Calculations on HeBiCl3 (R3c) with r2SCAN+rVV10 yield a volume of 25 Å^3/atom. Calculations on Hf2TcIr (Amm2, no. 38) with DFT (r2SCAN) yield a volume of 18 Å^3/atom. Calculations on BaSiTeO6 (P312, no. 149) with DFT (r2SCAN) yield a volume of 14 Å^3/atom. With DFT (r2SCAN), we obtain for Bi2CdTe3 (P-3m1, no. 164) a volume of 33 Å^3/atom. Calculations on LaSbS3 (Pna21, no. 33) with DFT (r2SCAN) yield a volume of 26 Å^3/atom. With DFT (PBEsol), we obtain for Rh2CdSn (Fm-3m, no. 225) a volume of 16 Å^3/atom. Calculations on SrSn2As2 (R-3m, no. 166) with vdW-DF-cx yield a volume of 27 Å^3/atom. Experimentally, it has a volume of 27.27 Å³/atom (diffraction). Calculations on silver bifluoride (AgHF2) (P4/mmm, no. 123) with r2SCAN+D4 yield a volume of 12 Å^3/atom. With DFT (r2SCAN), we obtain for MgCoH2 (P4/mmm) a volume of 8 Å^3/atom. Calculations on β-germanium disulfide (P21/c, no. 14) with r2SCAN+rVV10 yield a volume of 26 Å^3/atom. Measurements on it find a volume of 25.78 Å³/atom (diffraction). Calculations on RhPtP (F-43m, no. 216) with DFT (PBEsol) yield a volume of 14 Å^3/atom. With DFT (r2SCAN), we obtain for CsPd3PbTe2 (R-3m, no. 166) a volume of 33 Å^3/atom. Calculations on ullmannite-type IrSbSe with r2SCAN+rVV10 yield a volume of 20 Å^3/atom. Calculations on NbS2Cl2 (P-1, no. 2) with r2SCAN+rVV10 yield a volume of 22 Å^3/atom. As measured, NbS2Cl2 (C2/m) has a volume of 21.90 Å³/atom (diffraction). With DFT (r2SCAN), we obtain for Tb2Mg3Si3O12 (I41/acd) a volume of 11 Å^3/atom. Calculations on KHgCl (P4/nmm, no. 129) with r2SCAN+rVV10 yield a volume of 29 Å^3/atom. With vdW-DF3-opt2, we obtain for ZrH2O (P63/mmc) a volume of 9 Å^3/atom. Calculations on CaP5 (P21/m) with DFT (r2SCAN) yield a volume of 21 Å^3/atom. With DFT (r2SCAN), we obtain for Sr4GaGe3 (Pmm2, no. 25) a volume of 29 Å^3/atom. Calculations on VPtAl (F-43m, no. 216) with DFT (PBEsol) yield a volume of 17 Å^3/atom. With r2SCAN+rVV10, we obtain for InSb2S4Cl (C2/m, no. 12) a volume of 24 Å^3/atom. Measurements on InSb2S4Cl (C2/m) find a volume of 24.32 Å³/atom (293 K, diffraction). With HSE06+D3, we obtain for HgHCO3 (C2/m) a volume of 14 Å^3/atom. Calculations on AgFeSe2 (P-4m2, no. 115) with r2SCAN+rVV10 yield a volume of 24 Å^3/atom. With hybrid DFT (HSE06), we obtain for BeAl2SiN4 (I-4, no. 82) a volume of 9 Å^3/atom.